Simulation summary

Ti₂Pd₂In, (100)-cut slab, approximately 11 Å thick, indexed in the ordered unit cell, with Pt on the outermost Pd sites
functional: vdW-DF-cx
spin polarization near the Fermi level: 10.07 %
largest atomic spin magnetic moment: 0.481 μ_B

NiAu in P4/nmm, (110)-oriented surface, t_film = 8.0 Å
functional: DFT (PBEsol)
remark: doubtful
spin polarization near the Fermi level: -69.58 %

Mn₂ZnGa in Fm-3m, (110)-oriented surface, t_film = 8.3 Å
functional: r2SCAN+rVV10
remark: doubtful
spin polarization near the Fermi level: -32.93 %

Fe2Co2Al7 in C2/m, (100) surface, 8.9 Å film
functional: HSE06 hybrid DFT
remark: doubtful
spin polarization near the Fermi level: 24.13 %

Sc₅CoAg₄ in P4/mmm, (110)-oriented surface, t_film = 4.6 Å
functional: r2SCAN meta-GGA
remark: doubtful
spin polarization near the Fermi level: -10.57 %

Ta5Co in C2/m, (100) surface, 4.8 Å film
functional: r2SCAN meta-GGA
spin polarization near the Fermi level: 3.86 %
largest atomic spin magnetic moment: 1.538 μ_B

YV2Al4 in I4/mmm, neutral V vacancy, 28-atom cell
functional: r2SCAN meta-GGA
remark: doubtful
spin polarization near the Fermi level: -9.34 %
total spin magnetic moment of the cell: 4.326 μ_B
largest atomic spin magnetic moment: 2.115 μ_B

Ti₄TaFe₅ in P4/mmm
functional: DFT (PBEsol)
remark: doubtful
spin polarization near the Fermi level: 48.78 %

B2 PdCu, Cr incorporated on the Cu sublattice (Cr_Cu), on 1 of 16 sublattice sites
functional: r2SCAN meta-GGA
spin polarization near the Fermi level: 13.88 %
total spin magnetic moment of the cell: 3.112 μ_B
largest atomic spin magnetic moment: 3.142 μ_B

ZrNiInSe3 in Cmcm, Co substituting for Ni, 1 in 6
functional: r2SCAN+rVV10
remark: doubtful: the run may have ended in a false, metastable or unconverged electronic or spin state
spin polarization near the Fermi level: -39.11 %
total spin magnetic moment of the cell: 6.477 μ_B

Mg₄MnPd₅ in P4/mmm, (110)-oriented surface, t_film = 6.4 Å
functional: HSE12s
remark: not the ground state
spin polarization near the Fermi level: -2.18 %
largest atomic spin magnetic moment: 4.645 μ_B

FeCo₇ in P-6m2, (11-20)-oriented surface, t_film = 6.1 Å
functional: r2SCAN meta-GGA
spin polarization near the Fermi level: -66.70 %
largest atomic spin magnetic moment: 3.230 μ_B

K₂TiFeO₆ in P4mm, Nb incorporated on the Ti sublattice (Nb_Ti), on 1 of 4 sublattice sites
functional: HSE06 hybrid DFT
remark: doubtful
spin polarization near the Fermi level: 45.53 %

Cu₃Nb₂O₈ in P-1, Ba incorporated on the Nb sublattice (Ba_Nb), on 1 of 4 sublattice sites
functional: DFT (PBEsol)
remark: not the ground state
spin polarization near the Fermi level: -16.14 %
largest atomic spin magnetic moment: 0.515 μ_B

2H-niobium diselenide in P6₃/mmc, Fe incorporated on the Nb sublattice (Fe_Nb), on 1 of 8 sublattice sites
functional: r2SCAN+rVV10
remark: doubtful
spin polarization near the Fermi level: -20.31 %
total spin magnetic moment of the cell: 4.132 μ_B
largest atomic spin magnetic moment: 2.156 μ_B

Co2FeSi in Fm-3m, Pb substituting for Fe, 1 in 8
functional: DFT (PBEsol)
remark: doubtful
spin polarization near the Fermi level: -61.91 %

VPt₆Pd in P4/mmm, neutral vanadium-on-Pd antisite defect, cell size N_atoms = 32
functional: r2SCAN meta-GGA
spin polarization near the Fermi level: 24.35 %

Hf₆CuTe₂, (10-10)-cut slab, approximately 13 Å thick, indexed in the ordered unit cell, with Ti on the outermost Hf sites
functional: r2SCAN meta-GGA
spin polarization near the Fermi level: 25.35 %
largest atomic spin magnetic moment: 1.340 μ_B

NiI₃ in R-3, freestanding sheet, 1 ML
functional: DFT-LDA
spin polarization near the Fermi level: 86.77 %
largest atomic spin magnetic moment: 0.623 μ_B

MnPd₂Sn in Fm-3m, (110)-oriented surface, t_film = 6.7 Å
functional: DFT (PBEsol)
remark: doubtful
spin polarization near the Fermi level: -9.34 %

MgSn2 in R32, Mn substituting for Mg, 1 in 8
functional: r2SCAN meta-GGA
spin polarization near the Fermi level: 0.35 %
total spin magnetic moment of the cell: 3.783 μ_B
largest atomic spin magnetic moment: 3.972 μ_B

Y₂Co₃Ge in P6₃/mmc, (10-10)-oriented surface, t_film = 4.5 Å
functional: DFT (PBEsol)
remark: doubtful
spin polarization near the Fermi level: -54.13 %

Ti₃SnN in Cmcm, Fe incorporated on the Ti sublattice (Fe_Ti) (15-fold site), on 1 of 18 sublattice sites
functional: HISS
spin polarization near the Fermi level: -6.06 %
total spin magnetic moment of the cell: 3.192 μ_B
largest atomic spin magnetic moment: 3.257 μ_B

Hf₂CoN₂ in I4/mmm, (001)-oriented surface, t_film = 5.8 Å
functional: HSE06 hybrid DFT
remark: doubtful
spin polarization near the Fermi level: 85.66 %

Fe₂AlSi in P4/mmm, (110)-oriented surface, t_film = 3.9 Å
functional: HISS
remark: doubtful
spin polarization near the Fermi level: 35.81 %

MgVF₆ in R-3, S incorporated on the F sublattice (S_F), on 1 of 24 sublattice sites
functional: r2SCAN meta-GGA
spin polarization near the Fermi level: 99.25 %
total spin magnetic moment of the cell: 3 μ_B
largest atomic spin magnetic moment: 0.844 μ_B

ErFe₂B₂ in I4/mmm
functional: DFT (PBEsol)
spin polarization near the Fermi level: -78.14 %
largest atomic spin magnetic moment: 2.632 μ_B

SmN (samarium nitride) in Fm-3m
functional: r2SCAN meta-GGA
spin polarization near the Fermi level: 99.90 %
largest atomic spin magnetic moment: 5.020 μ_B
experiment: ordered moment 0.035 μB (for Sm)

CoAuIn3 in P3m1, neutral Co-on-In antisite (8-fold site), 30-atom cell
functional: DFT (PBEsol)
spin polarization near the Fermi level: -20.84 %
total spin magnetic moment of the cell: 3.06 μ_B
largest atomic spin magnetic moment: 1.867 μ_B

corundum-type vanadium sesquioxide, W incorporated on the vanadium sublattice (W_V), on 1 of 16 sublattice sites
functional: r2SCAN meta-GGA
remark: doubtful: the cells may be in different spin or electronic states, so their differences needn't come from the stated change
spin polarization near the Fermi level: 64.77 %
total spin magnetic moment of the cell: 23.01 μ_B

Co₂Te₂ClBr in Pmm2
functional: r2SCAN+rVV10
spin polarization near the Fermi level: -5.80 %
largest atomic spin magnetic moment: 0.310 μ_B

RhPd₄Ni₄ in I4/mmm, (110)-oriented surface, t_film = 11.2 Å
functional: DFT (PBEsol)
remark: doubtful
spin polarization near the Fermi level: -55.13 %